Calculated properties

Experimentally, LiI (Fm-3m) has a formation enthalpy of -271 kJ/mol (cubic). At the DFT-HSE06 level, rock-salt lithium iodide shows a formation energy of -1.33 eV/atom. When SrCN2 (phase not stated) is measured, the formation enthalpy is -72.5 kcal/mol (298 K). According to PBE0, β-strontium carbodiimide has a formation energy of -0.88 eV/atom. In experiments on AgIO3 (Pca21), the formation enthalpy is -171.1 kJ/mol, or -0.3547 eV/atom (298 K). At the r2SCANh level, silver(I) iodate (AgIO3) (space group Pca2_1) shows a formation energy of -0.29 eV/atom. In the lab, RuSb2 (Pnnm) shows a formation enthalpy of -50.39 kJ/mol (powder, high-temperature direct synthesis calorimetry). According to DFT-r2SCAN, marcasite-type ruthenium diantimonide has a formation energy of -0.28 eV/atom. At the RPBE level, FeLa4Sb2Se10 (space group Pbcm) shows a formation energy of -1.20 eV/atom. As measured, LaPO4 (P21/c) has a formation enthalpy of -1912.5 kJ/mol (monoclinic, 298 K). According to DFT-r2SCAN, monazite lanthanum(III) phosphate has a formation energy of -3.30 eV/atom. According to SCAN, K2CuNbS4 (space group Fddd) has a formation energy of -1.24 eV/atom. According to DFT-PBE, ZnCs2Ge3Te8 (space group P2_12_12_1) has a formation energy of -0.41 eV/atom. Experiment gives RhAl (Pm-3m) a formation enthalpy of -212.7 kJ/mol (powder, direct synthesis calorimetry). According to rev-vdW-DF2, B2 rhodium aluminide has a formation energy of -1.08 eV/atom. At the rev-vdW-DF2 level, calcium zinc oxysulfide (CaZnOS) (space group P6_3mc) shows a formation energy of -2.00 eV/atom. At the optB88-vdW level, trigonal caesium antimony chloride (space group P321) shows a formation energy of -1.68 eV/atom. According to revPBE+D3, marcasite chromium diantimonide (remark: D3 may have made this false) has a formation energy of -0.15 eV/atom.